Experiment gives Sb (R-3m) a volume of 30.20 Å³/atom (diffraction). rev-vdW-DF2 predicts that Sb [Imma] has a cell volume per atom of 31 Å³/atom. PBEsol predicts that Co2Ag3Cu [P3m1] has a cell volume per atom of 14 Å³/atom. r2SCAN predicts that LaZnIn [C2/m] has a cell volume per atom of 25 Å³/atom. r2SCAN predicts that AgPdAl3 [P3m1] has a cell volume per atom of 17 Å³/atom. PBEsol predicts that Zr4NiP [P4/mcc] has a cell volume per atom of 18 Å³/atom. HSE06 gives CuCdAlS3 [Cm] a cell volume per atom of 21 Å³/atom. PET-MAD-S 1.6 (machine-learned potential) gives ordered Al1.5Ga0.5Se3 [Cm] a cell volume per atom of 28 Å³/atom. PBEsol gives Ta2RuNiSn2 [I-42d] a cell volume per atom of 18 Å³/atom. HSE06 predicts that Ti4SiC2 [Cmcm] has a cell volume per atom of 13 Å³/atom. Stillinger-Weber (force field) gives Cd3HgZn6S10 [Pm] a cell volume per atom of 22 Å³/atom. PBEsol predicts that NaGe6 [Cmcm] has a cell volume per atom of 22 Å³/atom. HSE06 gives YAg2Al2 [Fmmm] a cell volume per atom of 20 Å³/atom. PBEsol gives Al3As2Sb [Pmn2_1] a cell volume per atom of 25 Å³/atom. SevenNet-0 (machine-learned potential) gives Ta4Mo3 [R3m] a cell volume per atom of 17 Å³/atom. PET-OMat-S (machine-learned potential) gives Cs2CoS2F [P-3m1] a cell volume per atom of 23 Å³/atom. PBEsol gives Zr2PdPt3Si4 [C222] a cell volume per atom of 16 Å³/atom.